Simulation summary

Compound	Symmetry	Case	experiment	Method	Remark	Result
fcc Fe	Fm-3m, cubic	Au on a lattice site (Au_Fe), 1 in 27	-	HSE06	-	density of states within about 0.4 eV of the Fermi level 0.574 states/eV per atom; spin polarisation near the Fermi level -56.00 %; net spin moment of the cell 78.73 μB; largest spin moment on one atom 3.160 μB
spinel MgV2O4	Fd-3m	-	ordered moment 0.47 μB (for V, the component along c, at a low temperature, by neutron diffraction, on a single crystal)	r2SCAN	not the ground state	density of states within about 0.4 eV of the Fermi level 0.513 states/eV per atom; spin polarisation near the Fermi level 99.55 %; largest spin moment on one atom 1.647 μB
rock-salt NbC	-	-	-	LDA	-	density of states within about 0.4 eV of the Fermi level 0.378 states/eV per atom
tetragonal Ir₂RuNb	P4/mmm, tetragonal	neutral missing Ir atom (V_Ir), 32-atom cell	-	PBEsol	-	density of states within about 0.4 eV of the Fermi level 0.750 states/eV per atom
trigonal TaHf₂Se₄Te₂	P3m1, trigonal	neutral missing Ta atom (V_Ta), 36-atom cell	-	rVV10	-	density of states within about 0.4 eV of the Fermi level 0.293 states/eV per atom
tetragonal MgSrBa₂O	P4/mmm, tetragonal	K-for-Ba substitution (K_Ba), 1 in 12	-	r2SCAN+rVV10	-	density of states within about 0.4 eV of the Fermi level 0.721 states/eV per atom
monoclinic In₄NbHf₇	Cm, monoclinic	-	-	r2SCAN	-	density of states within about 0.4 eV of the Fermi level 0.706 states/eV per atom; shear modulus (Hill average) 51.11 GPa; Young's modulus (Hill average) 133.5 GPa; Poisson's ratio (Hill average) 0.306; longitudinal speed of sound in a polycrystal 3.957 km/s; transverse speed of sound in a polycrystal 2.092 km/s
rhombohedral NiIrGe₂Si₂	R-3m, rhombohedral	-	-	r2SCAN	-	density of states within about 0.4 eV of the Fermi level 0.281 states/eV per atom